First-principles data

1. monoclinic La5 O12 Si2 (No. 12): BEEF-vdW calculated E_gap 0.00 eV
2. SiGeC2 (Ama2): HSE06 calculated E_gap 0.00 eV
3. Sn3Ge2 (Imm2), at 2 GPa: HSE06 calculated E_gap 0.00 eV
4. monoclinic Sn2Cu intermetallic (No. 15): HSE12 calculated E_gap 0.00 eV
5. Nb3MoS8 (R3m), +3% biaxial strain in the (0001) plane, other dimensions held: vdW-DF-cx calculated E_gap 0.00 eV
6. rhombohedral LaNiCuGa intermetallic (No. 160): HSE12s+SOC calculated E_gap 0.00 eV
7. trigonal ZnHfN2 (zinc hafnium nitride) (No. 156): HSE06 calculated E_gap 3.39 eV
8. monoclinic In1 S3 Sb1 (No. 12), +0.5% biaxial strain in the (100) plane: HSE06+D3(BJ) calculated E_gap 1.65 eV
9. NaGeN (P63mc): revTPSS calculated E_gap 1.72 eV
10. monoclinic ordered Ti2Mo0.5W0.5C2 (No. 6), -0.75% biaxial strain in the (001) plane: HSE06 calculated E_gap 0.00 eV
11. tetragonal ordered Mg0.6Zn0.4O (No. 139): B3LYP calculated E_gap 4.44 eV
12. tetragonal Ag2 Cd1 Ge1 Se4 (No. 121), on the lattice of Ag2CdSnSe4: HSE06 calculated E_gap 0.75 eV
13. BaAl (Pm-3m), on the lattice of BaMg: PBEsol calculated E_gap 0.00 eV
14. GeHf3C3Sn (Amm2): vdW-DF-cx calculated E_gap 0.00 eV
15. white tin (tin), -3.6% uniaxial strain along [100], other dimensions held: HSE06 calculated E_gap 0.00 eV; vs measured: unstrained Sn (I41/amd): band gap 0 eV (a metal, no gap)
16. rhombohedral MgBi2Te4 (magnesium bismuth telluride) (No. 166): HSE06+D3(BJ) calculated E_gap 0.92 eV
17. Sr2HfPtO6 (C2/m): HSE06 calculated E_gap 3.45 eV
18. FeSi-type RuGe, +2% uniaxial strain along [111]: HSE06 (remark: doubtful) calculated E_gap 0.56 eV; vs measured: unstrained RuGe (B20 cubic, P213): band gap 0.15 eV (ceramic, electrical resistivity)
19. monoclinic ordered CuGaSe0.5Te1.5 (No. 5), -1.2% biaxial strain in the (001) plane: HSE06 calculated E_gap 1.34 eV
20. Fe3Si4 (I4/mmm): r2SCAN calculated E_gap 0.00 eV
21. monoclinic Br2 I4 Rb2 Th1 (No. 12), on the lattice of Cs2ThBr2I4: HSE06 calculated E_gap 4.18 eV
22. triclinic Ag1 Cd1 Cu1 Ge1 S3 Se1 (No. 1): HSE06 calculated E_gap 1.35 eV
23. monoclinic In2ZrF6 (indium zirconium fluoride) (No. 12), +2% uniaxial strain along [100]: HISS calculated E_gap 3.63 eV
24. BaZn2Pb3S6 (C2/m): MS0 calculated E_gap 1.16 eV
25. tetragonal Li2 Si1 Te4 Zn1 (No. 121): PBEsol calculated E_gap 0.95 eV
26. hexagonal LaCuO2 (lanthanum copper oxide) (No. 194): PBEsol calculated E_gap 2.40 eV
27. monoclinic AuTlBr4 (gold thallium bromide) (No. 12), -2.25% biaxial strain in the (010) plane: SCAN calculated E_gap 0.90 eV
28. rhombohedral Pb3MgSnTe5 (lead magnesium tin telluride) (No. 160): B3LYP (remark: doubtful: this method may have relaxed the cell to another structure than the given one) calculated E_gap 1.73 eV
29. orthorhombic ordered WSi0.75Ge1.25 (No. 44): BLYP calculated E_gap 0.00 eV
30. VPtNi (P-6m2): HSE06 calculated E_gap 0.00 eV
31. Ge3SSe5 (P3m1), on the lattice of Sn3SSe5: rev-vdW-DF2 calculated E_gap 0.00 eV
32. monoclinic LaLu5Bi2O6 (lanthanum lutetium bismuth oxide) (No. 8): r2SCAN (remark: doubtful: the gap is so narrow that the bands may be crossed or inverted) calculated E_gap 0.12 eV